Crystal; Space group; System; Theory; Remark; Result; measured
HfMg; P4/nmm; -; HSE06 hybrid DFT; -; "density of states within about 0.2 eV of the Fermi energy 0.266 states/eV per atom; average electron speed at the Fermi level 5.859 10⁵ m/s"; -
TiPt2In; Fm-3m; lattice parameters set to TiNi2In values; r2SCAN meta-GGA; -; "⟨dNN⟩ 2.629 angstrom; average of the 8 shortest interatomic distances from the Pt site 2.629 angstrom"; -
K2SF4Cl2; I4/m; -; r2SCAN meta-GGA; -; volume 21.2 Å³ per atom; -
cadmium thioaluminate (CdAl2S4); R-3m; -; HSE06+D3(BJ); without LO-TO splitting; highest optical phonon frequency at Γ 606 cm-1; CdAl2S4 (I-4): highest zone-centre phonon 447 cm⁻¹ (at room temperature, by Raman scattering, on a single crystal)
Co5Li; P4/mmm; -; PBEsol+SOC; -; magnetic moment 1.31 μ_B/atom; -
ZnInAsTe; R3m; -; DFT (PBEsol); -; calculated min. direct gap 0.229 eV; -
Co2Pd3Pt3; Fmmm; -; optB86b-vdW; -; calculated energy band gap 0.00 eV; -
Au3Ag2In; P-6m2; +2.25% shear strain between [11-20] and [0001]; PET-OMAD-S (machine-learned potential); without LO-TO splitting; highest optical phonon frequency at Γ 169 cm-1; -
Zr2Pt2GaAs; I-42d; -; DFT (PBEsol); doubtful; "orientationally averaged electronic relative permittivity εr,∞ 18.64; isotropic average of the lattice thermal conductivity tensor at room temperature 11.06 W/m·K; lattice thermal conductivity perpendicular to the c axis at room temperature 11.21 W/m·K; κL along the c axis at room temperature 10.78 W/m·K; directionally averaged lattice thermal conductivity at room temperature without isotope scattering 11.22 W/m·K; n∞ (orientational average) 4.317"; -
Ta2CrFe; Fm-3m; +1% biaxial strain in the (001) plane; TM; -; volume 14.4 Å³ per atom; -
Hf2IrCo3; R-3m; -; r2SCAN meta-GGA; -; magnetic moment 0.67 μ_B/atom; -
HfZrW2Ge2; I4mm; -; DFT (PBEsol); -; "elastic modulus C33 342.4 GPa; elastic modulus C44 69.13 GPa; polycrystalline Poisson's ratio ν (Hill average) 0.386"; -
barium aluminum tantalate (Ba2AlTaO6); Fm-3m; -; MACE-MPA-0+D3(BJ) (machine-learned potential); -; "aggregate compressional wave velocity VP 6.367 km/s; transverse elastic wave velocity in the polycrystal 3.670 km/s; θD from the mean sound velocity 518.8 K"; -
Hg3ZnSe4; Amm2; at 2 GPa; MS2; -; volume 26.5 Å³ per atom; -
Pd2Co5NiGe4; Fmm2; -; r2SCAN meta-GGA; -; "density of states within about 0.4 eV of the Fermi energy 0.492 states/eV per atom; spin polarisation of the electronic states near the Fermi level -47.85 %; maximum spin magnetic moment on a single atom 1.666 Bohr magnetons"; -
W2GeSi3; P4/mmm; -; r2SCAN meta-GGA; -; volume 13.8 Å³ per atom; -